We ran r²SCAN on Gd₃Ni₂ in C2/m and found that its mean atomic volume is 23 Å³ per atom. Experimentally, it has a volume of 23.18 Å³/atom (293 K, diffraction).
We ran r²SCAN on Y₂Os₅B₄ in Fmmm and found that its formation energy from the elements is -0.4 eV per atom.
We ran r²SCAN on CaSO₄ (calcium sulfate) in I4̄2m and found that its density is 3.01 g/cc, its energy relative to the most stable decomposition products is 20 meV per atom and its cohesive energy (E_coh) is 5.10 eV per atom. Measurements on CaSO4 (Cmcm) find a cohesive energy of 2887.8 kJ/mol (298 K, enthalpy of atomisation at 298.15 K). Measurements on CaSO4 (anhydrite, Cmcm) find a density of 2.98 g/cm³ (from specific gravity).
When Cu2Ta3PS4 in Pm is calculated with LDA, the mean atomic volume is 15 Å³ per atom.